Calculated properties

formula; symmetry; case; theory; calculated smallest direct gap [eV]; observed
KO3Cl phase II; R3m; (11-20) surface, 5.7 Å film; GGA-PBE; 5.676; bulk KO3Cl (P21/m): band gap 8.0 eV (reflection and photoemission yield spectra)
tetragonal SrHfO₃(100) slab; -; 5.7 Å thick film; GGA-PBE; 3.904; SrHfO3 (Pnma): band gap 6.1 eV (film, spectroscopic ellipsometry)